Ga₇PdFe₈Te₈O₄₈ [C2, #5]
functional: r2SCAN meta-GGA
volume: 10.6 Å³/atom

ZrBe₈Cd₁₅O₂₄(101) [P1, #1]
functional: r2SCAN meta-GGA
E_surf: 0.78 J m⁻²

Bi₂Ba₂O₅(100) [P2₁/c, #14], against: water
functional: G₀W₀@r2SCAN, with the vacuum from r2SCAN
G0W0 ionization potential: 5.75 eV
G0W0 electron affinity: 2.41 eV

GaAsO₄ (gallium arsenate) [C222₁, #20]
functional: r2SCAN meta-GGA
magnetization M: 0.00 μB per atom

Rh₆CaGe₄ [P-6m2, #187]
functional: r2SCAN meta-GGA
magnetization M: 0.00 μB per atom

Au₃Cu(112) [I4/mmm, #139]
functional: r2SCAN meta-GGA
r²SCAN adsorption energy of OH: 0.47 eV
r²SCAN adsorption energy of OOH: 3.98 eV
r²SCAN relative adsorption energy ΔΔE_ads(OH − OOH): -3.509 eV

In₃Au₃Pd₂(11-21) [P-62m, #189]
functional: RPBE
remark: relaxed again to a volume 9% larger than its try's
ΔE_CO* (RPBE): -0.69 eV
ΔE_COOH* (RPBE): 0.02 eV
difference in adsorption energies ΔΔE_ads(CO − COOH) at the RPBE level: -0.71 eV

AgAsO₃ [P-1, #2]
functional: HSE06 hybrid DFT
calculated E_g (direct): 2.14 eV

ZnCa₂S₃ [Cc, #9]
functional: r2SCAN+rVV10
volume: 21.4 Å³/atom

Cu₂ScLaSi₂(0001) [P-3m1, #164]
functional: r2SCAN meta-GGA
work function: 2.05 eV

Ag2Cr3TaS8 [R-3m]
functional: r2SCAN meta-GGA
maximum local magnetic moment: 2.79 μ_B
magnetization: 0.00 T
energy of the lowest non-ferromagnetic order relative to the ferromagnetic state: -3 meV per magnetic atom

Rh₂NdAs [Cmcm, #63]
functional: r2SCAN meta-GGA
remark: 4f levels left out
calculated bandgap energy: 0.00 eV

rhombohedral Fe₁₇Y₂
functional: r2SCAN meta-GGA
ΔE_f: 0.00 eV/atom

VAgRb₂Se₄ [Fddd, #70], start: r²SCAN
functional: GW (G₀W₀@r2SCAN)
calculated bandgap energy: 2.30 eV

InNi₂BiO₆ [R3, #146]
functional: r2SCAN+rVV10
elongation of the equilibrium crystal habit: 1
equilibrium morphology flatness: 1.03
proportion of the equilibrium particle surface occupied by the dominant facet type: 42 %
average surface energy γ_avg of the Wulff particle: 1.313 J m⁻²
formation energy ΔE_f for a 5 nm crystallite: -1.212 eV/atom
sphericity of the equilibrium crystal shape: 0.93

Sc₅Te₄(120) [I4/m, #87]
functional: r2SCAN+rVV10
E_surf: 0.61 J m⁻²

Al₁₅Y₁₆SiO₄₈(011) [P-1, #2]
functional: r2SCAN meta-GGA
E_surf: 1.54 J m⁻²

gamma-Ta₂Ba₄O₉ [P6₃/m, #176]
functional: r2SCAN meta-GGA
mass per unit volume: 6.59 g cm⁻³
E_coh: 6.54 eV/atom

Fe₅SiB₂ [I4/mcm, #140]
functional: r2SCAN meta-GGA
calculated bandgap energy: 0.00 eV
observed: band gap 0 eV (metallic, no gap)

Fe₄Cs₇F₁₅ [P2₁/c, #14]
functional: r2SCAN+U
modulus of rigidity: 14 GPa
modulus of elasticity: 37 GPa

Zn₂CdMgS₄ [I-42m, #121]
functional: HSE06 hybrid DFT
calculated E_g (direct): 3.26 eV

AlIn₃N₄ [Cm, #8]
functional: HSE06 hybrid DFT
calculated E_g (direct): 1.41 eV

Al₄Cu₃Co [Im-3m, #229]
functional: r2SCAN meta-GGA
rms group velocity of electrons at the Fermi energy: 7.81 10⁵ m/s
a-axis plasma frequency: 5.81 eV
plasma energy along the b direction: 5.81 eV
plasma frequency along the c axis: 5.81 eV

Sr(N₃)₂ (strontium azide) [Fddd, #70]
functional: r2SCAN+rVV10
ΔE_f: -0.29 eV/atom
observed: formation enthalpy 1.7 kcal/mol